Q: What does LDA give for the CuO(10-10) surface (P6₃mc) (slab thickness = 10.8 Å)?
A: The workfunction is 6.1 eV.
As measured, CuO (C2/c) has a work function of 5.34 eV (photoelectric threshold of semiconductor, surface possibly not fully clean).

Q: What does mBJ give for Ga6P5As (Pm)?
A: The calculated largest Eg near the Fermi energy is 2.209 eV and the calculated E_gap (HOMO-LUMO) is 2.209 eV.

Q: What does PBEsol give for the wurtzite AlP(11-20) surface (slab thickness = 17.4 Å)?
A: The calculated Eg^dir is 1.726 eV.
Measurements on bulk AlP (zincblende, F-43m) find a smallest direct gap of 3.63 eV (4 K, optical).

Q: What does PBE give for Mg incorporated on the Al sublattice (Mg_Al) in AlYO₃ (R32) (1/8 substitution)?
A: The net spin magnetic moment per cell is 0.996 μ_B and the maximum local spin moment is 0.081 μ_B.

Task: estimate the PBE result for the baddeleyite-type HfO₂(0 0 1) surface (slab thickness = 5.2 Å).
Answer: E_vac − E_CBM 2.8 eV
As measured, HfO2 (phase not stated) has an electron affinity of 2.5 eV.

Task: estimate the PBE result for CuNiCoMo (I-4m2).
Answer: ΔEf 0.1 eV atom⁻¹

Task: estimate the PBE+D3(BJ) result for a sheet of HfSSe (P21/m) (1 layer).
Answer: calculated Eg^dir 0.803 eV

Q: What does LDA give for MoTe2 (P21/m)?
A: The volume per atom is 25 Å³/atom.
In experiments on MoTe2 (P63/mmc), the volume is 24.96 Å³/atom (diffraction).